Computed values

Compound & Symmetry & System & Method & Remark & Result & observed \\
\hline
intermetallic Ir3Pt (0001) surface & P6_3/mmc & 6.7 Å film & DFT (LDA) & - & electronic DOS in a window of about ±0.2 eV centered on the Fermi energy 1.582 states/eV per atom & - \\
intermetallic K2Au3 (100) surface & Immm & 7.3 Å film & DFT (PBEsol) & - & electronic DOS in a window of about ±0.2 eV centered on the Fermi energy 0.352 states/eV per atom & - \\
iron germanide Fe3Ge & Pm-3m & - & DFT (PBEsol) & - & electronic DOS in a window of about ±0.2 eV centered on the Fermi energy 0.773 states/eV per atom; mean magnitude of the group velocity on the Fermi surface 2.488 10⁵ m/s; spin polarization around the Fermi energy -58.76 %; maximum local spin moment 2.157 Bohr magnetons & ordered moment 2.2 μB (for Fe, magnetization and Mossbauer spectroscopy) \\
intermetallic Ag2CuSn & P2_1/m & - & RPBE & - & electronic DOS in a window of about ±0.2 eV centered on the Fermi energy 0.243 states/eV per atom & - \\
MnCoNi2 & Pmmm & (110) surface, 4.1 Å film & DFT (PBE) & doubtful & electronic DOS in a window of about ±0.2 eV centered on the Fermi energy 1.288 states/eV per atom; spin polarization around the Fermi energy -64.54 % & - \\
L12 Fe3Pt (111) surface & - & 4.2 Å film & DFT (PBE) & - & electronic DOS in a window of about ±0.2 eV centered on the Fermi energy 1.148 states/eV per atom; maximum local spin moment 2.983 Bohr magnetons & - \\
PbSiGe2 (11-20) surface & R3m & 6.3 Å film & DFT (PBE) & - & electronic DOS in a window of about ±0.2 eV centered on the Fermi energy 0.505 states/eV per atom & - \\
iron nickel boride FeNiB2 & Pmc2_1 & (010) face, 11.7 Å film & DFT (LDA) & doubtful & electronic DOS in a window of about ±0.2 eV centered on the Fermi energy 0.615 states/eV per atom & - \\
ordered WSe0.25Te1.75 & Pm & two-dimensional structure, 2 layers & PBE+D3(BJ) & - & electronic DOS in a window of about ±0.2 eV centered on the Fermi energy 0.218 states/eV per atom & - \\
WMoC2 & P-3m1 & (10-10) surface, 5.1 Å film & DFT (PBEsol) & - & electronic DOS in a window of about ±0.2 eV centered on the Fermi energy 0.721 states/eV per atom & - \\
intermetallic NiAgAl2 (11-20) surface & R3m & 5.7 Å film & DFT (r2SCAN) & doubtful & electronic DOS in a window of about ±0.2 eV centered on the Fermi energy 0.576 states/eV per atom & - \\
FeCoB2 & Pmc21 & (010) surface, 7.8 Å film & DFT (PBEsol) & - & electronic DOS in a window of about ±0.2 eV centered on the Fermi energy 0.766 states/eV per atom; spin polarization around the Fermi energy -38.70 %; maximum local spin moment 2.064 Bohr magnetons & - \\
intermetallic CoAl6 & Immm & - & DFT (PBEsol) & - & electronic DOS in a window of about ±0.2 eV centered on the Fermi energy 0.336 states/eV per atom & - \\
hexagonal TaSi2 (0001) surface & - & 13.1 Å film & vdW-DF-cx & - & electronic DOS in a window of about ±0.2 eV centered on the Fermi energy 0.640 states/eV per atom & - \\
rock-salt NbC & Fm-3m & (001) surface, 11.1 Å film & WC & - & electronic DOS in a window of about ±0.2 eV centered on the Fermi energy 0.358 states/eV per atom & - \\
HfWO4 & P4/mmm & - & DFT (PBEsol) & - & electronic DOS in a window of about ±0.2 eV centered on the Fermi energy 0.681 states/eV per atom & - \\
D1a MoNi4 (110) surface & - & 4.1 Å film & vdW-DF2 & - & electronic DOS in a window of about ±0.2 eV centered on the Fermi energy 1.520 states/eV per atom & - \\
lanthanum rhodium germanide LaRhGe3 & I4mm & (100) face, 8.9 Å film & DFT (r2SCAN) & doubtful & electronic DOS in a window of about ±0.2 eV centered on the Fermi energy 0.434 states/eV per atom & - \\
NiAs-type NiTe & P6_3/mmc & - & DFT (PBEsol) & - & electronic DOS in a window of about ±0.2 eV centered on the Fermi energy 0.580 states/eV per atom & - \\
intermetallic Ru2Al3 (001) surface & I4/mmm & 21.4 Å film & DFT (LDA) & doubtful & electronic DOS in a window of about ±0.2 eV centered on the Fermi energy 0.223 states/eV per atom & - \\
yttrium titanium silicide YTiSi & P4/nmm & (100) face, 6.1 Å film & BLYP & - & electronic DOS in a window of about ±0.2 eV centered on the Fermi energy 1.172 states/eV per atom; spin polarization around the Fermi energy 5.10 %; maximum local spin moment 0.532 Bohr magnetons & - \\
rock-salt TiN (110) surface & Fm-3m & 9.0 Å film & DFT (PBE) & - & electronic DOS in a window of about ±0.2 eV centered on the Fermi energy 0.397 states/eV per atom & - \\
TiSnSe4 & C2/m & - & DFT (LDA) & - & electronic DOS in a window of about ±0.2 eV centered on the Fermi energy 0.366 states/eV per atom & - \\
hafnium nitride Hf4N3 & I4/mmm & (100) face, 11.2 Å film & DFT (r2SCAN) & - & electronic DOS in a window of about ±0.2 eV centered on the Fermi energy 0.420 states/eV per atom & - \\
calcium antimonide CaSb2 & P2_1/m & - & DFT (PBE) & - & electronic DOS in a window of about ±0.2 eV centered on the Fermi energy 0.341 states/eV per atom & - \\
TiRuO4 & Cmmm & - & DFT (PBEsol) & - & electronic DOS in a window of about ±0.2 eV centered on the Fermi energy 0.563 states/eV per atom; spin polarization around the Fermi energy -36.75 %; maximum local spin moment 0.598 Bohr magnetons & - \\
intermetallic W2Mo & - & film, in (001) orientation,, about 14 Å thick & DFT (PBE) & - & electronic DOS in a window of about ±0.2 eV centered on the Fermi energy 0.797 states/eV per atom & - \\
hafnium titanium nitride Hf2TiN3 & C2/m & (100) face, 6.6 Å film & DFT (r2SCAN) & doubtful & electronic DOS in a window of about ±0.2 eV centered on the Fermi energy 0.360 states/eV per atom & - \\
Pt2Mo-type MoNi2 (110) surface & - & 10.5 Å film & DFT (PBE) & - & electronic DOS in a window of about ±0.2 eV centered on the Fermi energy 0.855 states/eV per atom & - \\
NbW2CN2 (11-20) surface & P-6m2 & 8.7 Å film & DFT (PBE) & - & electronic DOS in a window of about ±0.2 eV centered on the Fermi energy 0.371 states/eV per atom & - \\
NbW2S4Se2 & Cm & sheet, 1 layer & r2SCAN+rVV10 & - & electronic DOS in a window of about ±0.2 eV centered on the Fermi energy 0.371 states/eV per atom & - \\
NbMoS4 & C2/m & sheet, 2 layers & DFT (LDA) & - & electronic DOS in a window of about ±0.2 eV centered on the Fermi energy 0.499 states/eV per atom & - \\